First-principles data

formula & space group & case & theory & remark & result & experimental value \\
\hline
NiCu$_{5}$Al$_{4}$ & P3m1, #156 & silicon at the aluminum position (site 1 of 4), 6.25% Si substitution & r2SCAN & doubtful: differences from other cells or methods may come from unequal k-meshes, smearings or other settings & near-Fermi-level density of states (DOS, window half-width ≈ 0.4 eV) 0.421 states/eV per atom & - \\
YIrSi & Pnma, #62 & - & PBEsol & - & volume 17.5 Å³ per atom & - \\
BaMg$_{2}$AuAg & I4mm, #107 & - & PET-OMAD-S (machine-learned potential) & - & elastic constant C$_{44}$ 19.24 GPa; ν (Hill average) 0.336; longitudinal sound velocity v$_{l}$ (polycrystalline) 3.118 km/s; speed of sound (shear waves, polycrystal) 1.550 km/s; θ$_{D}$ from the mean sound velocity 177.1 K & - \\
YAlCO & R-3m & (11-20) surface, 8.6 Å film & HSEsol & - & theoretical electronic band gap 1.46 eV & - \\
Fe$_{4}$Co$_{3}$Pd(100) & I4/mmm, #139 & 3.8-Å-thick slab & PBEsol & - & E$_{vac}$ − E$_{F}$ 4.71 eV & - \\
zinc blende aluminum antimonide & - & boron at the aluminum position, substituted fraction x = 1/27 & AM05 & doubtful: it includes the strain energy of another functional's geometry & substitution energy E$_{sub}$ 1.88 eV & - \\
Hf$_{2}$Pt$_{2}$GaBi & I-42d, #122 & - & TASK & - & theoretical electronic band gap 1.12 eV & - \\
PbCd5Se6 & R3 & neutral Cd vacancy (site 2 of 3), 24-atom cell, from the pure elements & HSE06 & - & formation energy E$_{f}$ 2.30 eV & - \\
CrB-type yttrium monosilicide & Cmcm, #63 & platinum at the yttrium position, 25% Pt substitution & r2SCAN & - & near-Fermi-level density of states (DOS, window half-width ≈ 0.4 eV) 0.507 states/eV per atom & - \\
GdNi$_{4}$Si & Cmmm, #65 & - & HSE06 & - & theoretical electronic band gap 0.00 eV & - \\
Sr$_{2}$AgO$_{2}$Br & R-3m, #166 & - & TASK & - & theoretical electronic band gap 4.15 eV & - \\
Sr$_{2}$AgGa(010) & Amm2, #38 & 4.5-Å-thick slab & r2SCAN & doubtful & near-Fermi-level density of states (DOS, window half-width ≈ 0.2 eV) 0.593 states/eV per atom & - \\
CsVSe$_{2}$(100) & C2/c, #15 & 10.5-Å-thick slab & vdW-DF-cx & doubtful: it includes the strain energy of another functional's geometry & surface energy 0.28 J/m2 & - \\
ordered Mg$_{0.5}$Hg$_{0.5}$Te(100) & Pmn2$_{1}$, #31 & 6.9-Å-thick slab & SCAN+rVV10 & - & electron affinity 3.79 eV & - \\
ScNiCu(100) & Cmcm, #63 & 7.9-Å-thick slab & PBEsol & - & near-Fermi-level density of states (DOS, window half-width ≈ 0.2 eV) 0.672 states/eV per atom & - \\
Ca$_{3}$Ag$_{3}$AsP$_{2}$ & P-6, #174 & - & MACE-MPA-0+D3(BJ) (machine-learned potential) & - & speed of sound (shear waves, polycrystal) 2.822 km/s; θ$_{D}$ from the mean sound velocity 345.4 K & - \\
MgCu$_{2}$SiS$_{3}$Se & Cm, #8 & tellurium at the sulfur position (site 2 of 2), substituted fraction x = 1/12 & PET-OMat-S (machine-learned potential) & - & substitution energy E$_{sub}$ 1.21 eV & - \\
Hf6Si2P & P-62m & (10-10) surface, 18.6 Å film & HSE06 & - & E$_{vac}$ − E$_{F}$ 3.93 eV & - \\
H$_{2}$MnOCl$_{2}$(100) & Pnma, #62 & 8.9-Å-thick slab & r2SCAN & - & theoretical electronic band gap 2.92 eV & - \\
Ga$_{2}$AlAsS$_{3}$ & Cm, #8 & - & MGGAC & - & average electron effective mass 0.34 m0 & - \\
IrNiSn$_{4}$(101) & P4/mmm, #123 & 7.2-Å-thick slab & HSE06 & - & theoretical electronic band gap 0.00 eV & - \\
YPt2Sn & - & (10-10) film, about 12 Å thick, with Ni for the outermost Pt & r2SCAN & - & near-Fermi-level density of states (DOS, window half-width ≈ 0.2 eV) 0.513 states/eV per atom & - \\
SrMg$_{3}$SnN$_{4}$(010) & Cm, #8 & 3.4-Å-thick slab & HSE06 & - & E$_{vac}$ − E$_{VBM}$ 3.98 eV & - \\
Ta$_{2}$IrAl$_{3}$(10-10) & P6$_{3}$/mmc, #194 & 4.4-Å-thick slab & HSE06 & - & near-Fermi-level density of states (DOS, window half-width ≈ 0.2 eV) 0.566 states/eV per atom & - \\
BiSb$_{3}$Te$_{6}$ & P2$_{1}$/m, #11 & - & rMS-RPBEl & doubtful: it includes the strain energy of another functional's geometry & heat of formation -0.10 eV atom⁻¹ & - \\
EuFe$_{2}$Si$_{2}$ & I4/mmm, #139 & - & r2SCAN & - & magnetic moment 1.64 μB/atom & - \\
K5AuO2Te & P4/mmm & - & PBEsol+D3(BJ) & - & volume 27.7 Å³ per atom & - \\
disilver trioxide & Fdd2, #43 & - & HSE06 & - & volume 12.7 Å³ per atom & volume = 12.36 Å³/atom (diffraction) \\
vanadium dioxide(100) & I4/m, #87 & 15.0-Å-thick slab & HSE03 & - & E$_{vac}$ − E$_{VBM}$ 6.49 eV & - \\
GaAl2As3 & P63mc & (10-10) surface, 3.5 Å film & PET-OMat-S (machine-learned potential) & - & surface energy 0.48 J/m2 & - \\
strontium orthostannate & P4$_{2}$/ncm, #138 & manganese at the tin position, substituted fraction x = 1/4 & SCAN+rVV10 & - & theoretical largest spacing between adjacent energy levels near the Fermi level 2.158 eV; theoretical HOMO-LUMO gap 2.158 eV & undoped Sr2SnO4 (Cmce): optical gap = 4.6 eV (roughly, at an unstated temperature, by optical absorption) \\
CsRbPdSe$_{2}$(010) & Imm2, #44 & 19.0-Å-thick slab & r2SCAN & - & E$_{vac}$ − E$_{VBM}$ 4.01 eV & - \\